DFT results

When YRu3GaBi in No. 187 is calculated with SevenNet-l3i5 (machine-learned potential), the volume per atom is 19.2 Å³/atom.
We ran r2SCAN on VTa5C6 in No. 164 (in the unit cell of ZrTa5C6) and found that its calculated electronic band gap is 0.00 eV.
When Pb2MgSSe2 in No. 71 is calculated with PBEsol, the volumetric mass density is 6.940 g/cm³, the average nearest-neighbour interatomic distance is 2.791 angstrom, the lattice constant a is 4.055 angstrom, the cell length b is 5.968 angstrom, the length of lattice vector c is 12.43 angstrom and the average Mg-site bond length (6 nearest neighbors) is 2.810 angstrom.
We ran RPBE on B3 MgSe and found that its calculated electronic band gap is 2.87 eV. Experiment gives it a band gap of 4.0 eV (zincblende).
When W3MoS8 in No. 187 (under uniaxial strain of -0.5% in the [1-100] direction) is calculated with CHGNet 0.3.0+D3(BJ) (machine-learned potential), the lowest optical phonon frequency at Γ (imaginary shown as negative) is 12.12 cm-1.
When SnSi2O6 in No. 21 (at p = 4 GPa) is calculated with PBE, the effective mass of electrons is 0.63 m₀.
We ran GW (G₀W₀@LDA) on WMoSSe3 in No. 156 (under uniaxial strain of +2% in the [11-20] direction) (remark: doubtful) and found that its calculated electronic band gap is 0.95 eV.
We ran r2SCAN on MoN in No. 194 (remark: without LO-TO splitting) and found that its top zone-centre optical mode is 601 cm-1.
When Cd3Hg2S3Se2 in No. 160 ((0001) in-plane biaxial strain of -1%) is calculated with Stillinger-Weber (force field), the volume per atom is 25.7 Å³/atom.
When Pd2In in No. 194 is calculated with r2SCAN, the heat of formation is -0.53 eV atom⁻¹. Experiment gives Pd2In (Pnma) a formation enthalpy of -181.2 kJ/mol (powder, 320 K, liquid-tin solution calorimetry).
When a sheet of Hf2PtS5Se (+2% uniaxial strain in its plane, at right angles to a shortest lattice vector) is calculated with BLYP (remark: doubtful), the electron affinity is 4.62 eV.
When SmTe in No. 194 (initial structure: NiAs type) is calculated with PET-OMat-S (machine-learned potential) (remark: without LO-TO splitting), the top zone-centre optical mode is 140 cm-1.